First-principles data

* Sb2Se2Te [R3m], +3% biaxial strain in the (0001) plane: PBE+D3(BJ) cell length a 4.230 angstrom, unit cell dimension c 27.67 angstrom, mass per unit volume 6.146 g/cm³, average nearest-neighbor distance ⟨dNN⟩ 2.936 angstrom, minimum distance from Sb to its nearest neighbors 2.855 angstrom, maximum first-shell bond length around antimony 3.034 angstrom; vs experiment: unstrained Sb2Se2Te (R3m): a = 4.112, c = 29.495 Å (diffraction)
* Bi2TiAlO6 [Amm2]: r²SCAN+rVV10 electronic DOS in a window of about ±0.2 eV centered on the Fermi energy 0.252 states/eV per atom, near-EF spin polarization 50.68 %, largest on-site spin moment 0.532 μ_B